At the r2SCAN+D3(BJ) level, ethylene glycol (C2H6O2) shows a volume of 7.5 Å³/atom. At the r2SCAN level, intermetallic AuGa2 (space group Cmce, no. 64) shows a volume of 18.8 Å³/atom. Experiment gives AuGa2 (Fm-3m) a volume of 18.57 Å³/atom (diffraction). According to PBEsol, Ba2Pd6GeAs (space group R-3m) has a volume of 21.2 Å³/atom. At the HSE06 level, MgHgZn2Te4 (space group Amm2) shows a volume of 31.7 Å³/atom. According to r2SCAN, the zirconium manganese antimonide Zr5MnSb3 (space group P63/mcm, no. 193) (no spin) has a volume of 20.8 Å³/atom. According to HSE06, Pt2ZnGe2 (space group P-3m1) has a volume of 16.8 Å³/atom. According to PBEsol, GaAl4N2P3 (space group I-4m2, no. 119) (-0.5% uniaxial strain along [001]) has a volume of 15.7 Å³/atom. According to r2SCAN+D3(BJ), Zr2I5Br (space group Amm2, no. 38) has a volume of 37.7 Å³/atom. At the PBEsol level, intermetallic AgIn4 (space group R-3m, no. 166) shows a volume of 23.4 Å³/atom. At the PBEsol level, intermetallic K2In3 (space group I4/mmm, no. 139) shows a volume of 35.1 Å³/atom. According to HSE06+D3, C3H9ClPb (space group P21/m) (at 4 GPa) has a volume of 9.3 Å³/atom. At the HSE06+D3(BJ) level, Sb (space group R-3m, no. 166) shows a volume of 29.5 Å³/atom. As measured, Sb (Pm-3m) has a volume of 31.55 Å³/atom (diffraction). At the PBEsol level, the sodium aluminum sulfide NaAlS2 (space group R3m, no. 160) shows a volume of 19.4 Å³/atom. At the PET-OMat-S (machine-learned potential) level, calcite-type InBO3 (space group R-3c) (+1% uniaxial strain along [1-100]) shows a volume of 10.9 Å³/atom. In the lab, unstrained InBO3 (R-3c) shows a volume of 10.36 Å³/atom (296 K, diffraction). At the HSE06 level, the silver lanthanum gallium oxide Ag3LaGa2O6 (space group C2/m, no. 12) shows a volume of 14.0 Å³/atom. At the revTPSS level, the lead mercury telluride PbHg2Te3 (space group P-3m1, no. 164) shows a volume of 29.7 Å³/atom.